First-principles data

Q: What does Stillinger-Weber (force field) give for cadmoselite (cadmium selenide) (-1% strain applied along the [0001] axis) (remark: without LO-TO splitting)?
A: The maximum zone-center phonon frequency (no LO-TO splitting) is 261 1/cm.

Q: What does PBE give for scandium indium gallium oxide (Sc2InGaO6) in R3, #146?
A: The lowest optical phonon frequency at Γ (imaginary shown as negative) is 141.0 1/cm.

Q: What does PBEsol give for AlBO3 in R-3c (on the lattice of GaBO3)?
A: The single-crystal elastic constant C33 is 252.9 GPa, the single-crystal elastic constant C44 is 82.86 GPa, the Poisson's ratio (Hill) is 0.203, the isotropic aggregate V_P is 9.484 km/s, the v_t (polycrystal) is 5.788 km/s and the Debye temperature Θ_D from the average sound velocity is 928.1 K.

Task: estimate the PBE result for Mg3V5Fe intermetallic in C2, #5.
Answer: maximum site-projected spin moment 1.780 μ_B

Task: estimate the LDA result for Ni2GeSi in Pmc21, #26 (+2.4% biaxial (001) strain at constant perpendicular cell length).
Answer: calculated energy gap 0.00 eV

Q: What does rVV10 give for TlGaSSe in P-6m2 (+3% uniaxial strain along [11-20], other dimensions held)?
A: The E_strained − E_unstrained is 4.615 meV per atom and the stress along the uniaxial loading direction (positive for tension) is 1.762 GPa.

Task: estimate the LDA result for rock-salt lanthanum monoselenide.
Answer: volume 26.7 Å3/atom
In the lab, it shows a volume of 27.65 Å³/atom (diffraction).

Q: What does r²SCAN give for W6Ir5Pt in Pmm2 (at 2.5 GPa)?
A: The longest Ir bond length in the first coordination shell is 2.811 Å and the volume change is -0.699 %.

Task: estimate the PET-OMat-S (machine-learned potential) result for Pt2SiGe in Pmc21, #26 (+1% (001) biaxial strain).
Answer: volume 16.2 Å3/atom

Q: What does PBEsol give for tantalum niobium oxide (TaNbO5) in P2/m, #10 (-0.5% (100) biaxial strain)?
A: The volume is 17.1 Å3/atom.

Task: estimate the PBE result for inverse Heusler Mn2CoSi in F-43m.
Answer: single-crystal elastic constant C12 179.0 GPa, single-crystal elastic constant C44 151.9 GPa, maximum site-projected spin moment 2.529 μ_B, Poisson's ratio (Hill) 0.297, isotropic aggregate V_P 6.906 km/s and v_t (polycrystal) 3.713 km/s

Q: What does PBEsol give for ruthenium palladium germanide (RuPdGe2) in P21, #4 (remark: doubtful)?
A: The density of states within about 0.2 eV of the Fermi energy is 0.173 states/eV per atom.

Task: estimate the r²SCAN result for manganese dioxide (MnO2) in P42nm, #102 (+0.5% strain applied along the [110] axis).
Answer: hole conductivity effective mass (directional harmonic mean) 1.741 mₑ, maximum site-projected spin moment 2.388 μ_B, E_strained − E_unstrained 0.329 meV per atom and stress along the uniaxial loading direction (positive for tension) 2.304 GPa
As measured, unstrained MnO2 (rutile, P42/mnm) has an ordered moment of 2.34 μB (for Mn, neutron scattering).

Task: estimate the PET-OMat-S (machine-learned potential) result for GeSiO4 in P21 (-1% biaxial strain in the (001) plane).
Answer: volume 15.2 Å3/atom

Task: estimate the PBE result for CaMgNH in Imma.
Answer: E − E(I-4m2 ordering) -98.82 meV per atom

Task: estimate the PBEsol result for cadmium manganese zinc telluride (CdMn2ZnTe4) in Cm, #8 (-2% (001) biaxial strain).
Answer: lattice parameter a 14.31 Å, b 4.346 Å, c-axis lattice parameter 7.865 Å, density ρ 5.481 g/cm3, nearest-neighbor distance averaged over all atoms 2.666 Å and minimum first-shell distance around Cd 2.797 Å